DFT results

- Ru₂TiW [P4/mmm, tetragonal]: DFT (PBE) density of states within about 0.2 eV of the Fermi level 0.740 states/eV per atom, mean Fermi velocity 4.359 10⁵ m/s
- trigonal Te [P3121], -1.6% biaxial strain in the (0001) plane: r²SCAN+D3(BJ) energy relative to the unstrained cell 1.670 meV/atom, mean in-plane stress, positive in tension -0.457 GPa
- Ge₂Hf₃Si₂Zr [Pm, monoclinic]: DFT (PBE) (remark: doubtful: it includes the strain energy of another functional's geometry) formation energy -0.7 eV/atom
- B₆Ba₂O₁₂Zn [R-3, rhombohedral]: SevenNet-0 (machine-learned potential) volume 12 Å³/atom; vs experimental value: B6Ba2O12Zn (P-1): volume 12.31 Å³/atom (diffraction)
- AlSb (aluminium antimonide): PBEsol+D3(BJ) formation energy 0.0 eV/atom; vs experimental value: formation enthalpy -50.2 kJ/mol (zincblende, 300 K)
- GeSSe [Cc, monoclinic]: PBE+D3(BJ) calculated band gap 1.6 eV
- Co₄HfSi₄Zr [C2/m, monoclinic], biaxially strained by +2% in the (010) plane: r2SCAN meta-GGA volume 14 Å³/atom
- ordered Si₀.₅Ge₀.₅ [Pm, monoclinic], uniaxial strain ε = -2% along [001]: GFN1-xTB (tight binding) (remark: doubtful: the gap is so narrow that the bands may be crossed or inverted) calculated band gap 0.1 eV; vs experimental value: Si0.5Ge0.5 (alloy, amorphous): optical gap 1.45 eV (film, hydrogenated a-Si,Ge:H, about 50 at.% Ge, glow discharge, Tauc plot)
- TiO₂ (titania) [P4₂/mnm, tetragonal], constrained to the GeO₂ lattice: PBE0 calculated band gap 4.2 eV; vs experimental value: unstrained TiO2 (rutile, P42/mnm): band gap 3.06 eV (298 K, stated as direct)
- ordered W₀.₈₇₅Mo₀.₁₂₅ [P-4m2, tetragonal], uniaxial strain ε = -0.8% along [001]: DFT (PBE) density of states within about 0.2 eV of the Fermi level 0.334 states/eV per atom, energy relative to the unstrained cell 1.842 meV/atom, uniaxial stress, positive in tension -4.325 GPa
- ordered Sc₀.₅In₀.₅N [R-3m, rhombohedral]: r²SCAN+rVV10 volume 12 Å³/atom
- B₃Ni₄ [C2/c, monoclinic]: r2SCAN meta-GGA density of states within about 0.4 eV of the Fermi level 0.422 states/eV per atom
- NiPtSi₂ [Pmn2₁, orthorhombic], uniaxial strain ε = +3% along [010]: DFT (PBEsol) volume 14 Å³/atom
- Ni₃Pt [Pmmm, orthorhombic], uniaxial strain ε = +0.8% along [010]: DFT (PBEsol) density of states within about 0.2 eV of the Fermi level 1.558 states/eV per atom, spin polarisation near the Fermi level -71.57 %, largest spin moment on one atom 0.732 μB, energy relative to the unstrained cell 0.277 meV/atom, uniaxial stress, positive in tension 1.289 GPa
- Co₅Fe₉Ni₂ [P4/mmm, tetragonal], -3.6% axial strain along [100] at fixed cross-section: DFT (PBEsol) net magnetic moment 2.1 μB/atom
- alpha-caesium lead iodide [Pm-3m, cubic], pressurized to 2 GPa: DFT (PBEsol) lowest optical phonon at the zone centre (negative if imaginary) -26.70 cm⁻¹
- MoS₄Se₄W₃ [Pm, monoclinic]: GFN1-xTB (tight binding) volume 18 Å³/atom
- AlCuF₄ [Cmmm, orthorhombic]: PET-MAD-S 1.6 (machine-learned potential) (remark: doubtful: it includes the strain energy of another functional's geometry) formation energy -2.8 eV/atom
- Sr₂GaTaO₆ (strontium gallium tantalate) [I4/m, tetragonal], biaxially strained by -0.5% in the (001) plane: DFT (PBE) lattice constant a 5.591 Å, lattice constant c 8.063 Å, density 6.877 g/cm³, mean distance to the nearest neighbour 2.124 Å, shortest distance from O to its first shell of neighbours 1.993 Å, longest distance from O to its first shell of neighbours 2.030 Å; vs experimental value: unstrained Sr2GaTaO6 (I4/m): a = 5.577 Å (X-ray powder diffraction)
- Ag₂Gd₂In [P4/mbm, tetragonal]: PBE+U net magnetic moment 3.0 μB/atom
- BaSrTi₂O₆ (BST 50/50) [P4mm, tetragonal], uniaxial strain ε = +1.2% along [100]: rigid-ion Morse (force field) lowest optical phonon at the zone centre (negative if imaginary) 115.8 cm⁻¹
- AuAlSSe [P3m1]: PBE+D3(BJ) formation energy -0.4 eV/atom
- TaVN2 [P3m1], at 4.5 GPa: DFT (PBEsol) volume 11 Å³/atom
- LiNbO3-type zinc tin trioxide, uniaxial strain ε = +2% along [11-20]: DFT (PBEsol) mean electron effective mass 0.18 m_e